Within r2SCAN, cubic CuIr [Pm-3m] is found to have a density of states N(E) averaged over approximately E_F ± 0.2 eV of 0.804 states/eV per atom, a ⟨v_F⟩ of 4.898 10⁵ m/s, a spin polarisation near the Fermi level of -21.61 % and a highest spin moment of any atom of 0.734 μB.
monoclinic SbAs3Se6 [P21/m] (-0.8% strain applied along the [100] axis) was studied in MN15, where its theoretical band gap equals 2.30 eV.
monoclinic AgAuS4 [P2/c] was studied in LDA (remark: doubtful: it includes the strain energy of another functional's geometry), where its heat of formation equals -0.10 eV per atom.
Li2HfF6 [P-31m] was studied in HISS+SOC, where its theoretical E_g^dir equals 11.21 eV.
Within r2SCAN, tetragonal Al2CoRh2 [I4/mmm] is found to have an atomic volume of 13.5 Å³/atom.
Experiment gives unstrained KInS2 (C2/c) a volume of 27.91 Å³/atom (diffraction). Within r2SCAN, KInS2 [Pna21] (+2% biaxial strain in the (100) plane) is found to have an atomic volume of 29.3 Å³/atom.
cubic Ag2Li [Fd-3m] was studied in PBEsol, where its ρ_calc equals 6.595 g cm⁻³, its ⟨d_NN⟩ equals 2.862 Å, its length of lattice vector a equals 7.655 Å and its mean Ag-site bond distance (CN = 6) equals 2.706 Å.
tetragonal Ni2BeSi [P4/mmm] was studied in RPA@PBEsol (remark: doubtful: it includes the strain energy of another functional's geometry), where its heat of formation equals -0.37 eV per atom.
Measurements on Fe (Im-3m) find a volume of 11.78 Å³/atom (diffraction). bcc elemental iron was studied in PBEsol, where its atomic volume equals 10.8 Å³/atom.
Within HSE06, trigonal Cd5BeTe6 [P3m1] is found to have a length of lattice vector a of 4.524 Å, a unit-cell parameter c of 22.51 Å, a ρ_calc of 5.564 g cm⁻³ and a ⟨d_NN⟩ of 2.743 Å.
In experiments on unstrained CsH (Fm-3m), the volume is 32.40 Å³/atom (diffraction). CsH [Pm-3m] (+2% biaxial strain in the (111) plane) was studied in r2SCAN, where its atomic volume equals 28.5 Å³/atom.
triclinic C10H6Te2 [P-1] was studied in HSE06+D3, where its ρ_calc equals 2.673 g cm⁻³, its ⟨d_NN⟩ equals 1.260 Å, its length of lattice vector a equals 5.797 Å, its length of lattice vector b equals 8.151 Å, its unit-cell parameter c equals 10.38 Å and its mean Te-site bond distance (CN = 2) equals 2.073 Å.
tetragonal CdAgCsS2 [I-4m2] was studied in mBJ, where its CBM effective mass equals 0.36 m_0.
Within r2SCAN, monoclinic Fe5VS8 [Pm] (biaxially strained by -1.6% in the (001) plane) is found to have an atomic volume of 15.2 Å³/atom.
Within PBEsol+DMFT, rhombohedral Ni2PtSc4Ge [R-3m] is found to have a largest persistent d-electron local moment in the paramagnet of 0.100 μB, a largest instantaneous d-shell magnetic moment of 1.005 μB and a quasiparticle mass enhancement of 1.141.
CaRhF6 [R-3m] was studied in PBEsol+DMFT, where its largest persistent d-electron local moment in the paramagnet equals 0.918 μB and its largest instantaneous d-shell magnetic moment equals 1.352 μB.
Within HSE06, orthorhombic ZnRuLaSr3O8 [Amm2] (+1.6% (100) biaxial strain, out-of-plane dimension fixed) is found to have a theoretical band gap of 2.46 eV.
tetragonal InZnScY [P4/nmm] was studied in r2SCAN, where its ρ_calc equals 5.793 g cm⁻³ and its ⟨d_NN⟩ equals 3.032 Å.
monoclinic MoWSSe3 [Pm] (+0.8% strain applied along the [010] axis) was studied in r²SCAN+D3(BJ), where its harmonic average of the effective mass of holes over crystal directions equals 0.832 m_0, its energy relative to the unstrained structure equals 0.694 meV/atom and its uniaxial stress (tension positive) equals 1.497 GPa.
Within PBEsol, tetragonal Ga3Co2Ni [P4/mmm] is found to have a ρ_calc of 9.191 g cm⁻³, a ⟨d_NN⟩ of 2.468 Å, a length of lattice vector a of 2.784 Å, a unit-cell parameter c of 8.992 Å and a mean Ni-site bond distance (CN = 12) of 2.591 Å.
Within LDA, monoclinic BiNa5O5 [C2/m] is found to have a CBM effective mass of 0.34 m_0.
Within HSE06, orthorhombic SnPb3S2Se2 [Pmm2] (+0.5% strain applied along the [100] axis) is found to have a theoretical E_g^dir of 0.386 eV.
rhombohedral Pt2Ag3Ti3 [R-3m] was studied in r²SCAN-L (remark: doubtful: it includes the strain energy of another functional's geometry), where its heat of formation equals -0.17 eV per atom.
tetragonal CdRbCl2Br [P4/mmm] (+2% strain applied along the [001] axis) was studied in EV93, where its CBM effective mass equals 0.26 m_0.
RaMoF6 [R-3m] was studied in HSE06, where its highest spin moment of any atom equals 1.738 μB.
Within PBEsol, monoclinic Ti2WO6 [C2] is found to have a density of states N(E) averaged over approximately E_F ± 0.2 eV of 0.515 states/eV per atom, a spin polarisation near the Fermi level of -4.94 % and a highest spin moment of any atom of 0.306 μB.
Within HSE06, Cu3InSe6 [Cmmm] is found to have a theoretical band gap of 0.00 eV.
CaCu2Sn2 [Cmcm] was studied in SevenNet-0 (machine-learned potential), where its atomic volume equals 21.8 Å³/atom.
Si7Ge2Sn5 [R3m] (-2.4% biaxial strain in the (10-10) plane, other dimensions held) was studied in r2SCAN, where its ⟨d_NN⟩ equals 2.437 Å, its shortest Sn–neighbor distance in the first coordination shell equals 2.526 Å and its maximum first-shell bond length around tin equals 2.761 Å.
hexagonal HfSe [P63/mmc] was studied in SOGGA, where its atomic volume equals 18.4 Å³/atom.
tetragonal Ti2CaSrN4 [P4mm] was studied in HSE06, where its length of lattice vector a equals 3.823 Å, its unit-cell parameter c equals 7.600 Å, its ρ_calc equals 4.177 g cm⁻³ and its ⟨d_NN⟩ equals 2.038 Å.
Within SevenNet-l3i5 (machine-learned potential), tetragonal BaSb4O6 [P4/mmm] (remark: without LO-TO splitting) is found to have an ω_max(Γ) of 510 cm^-1.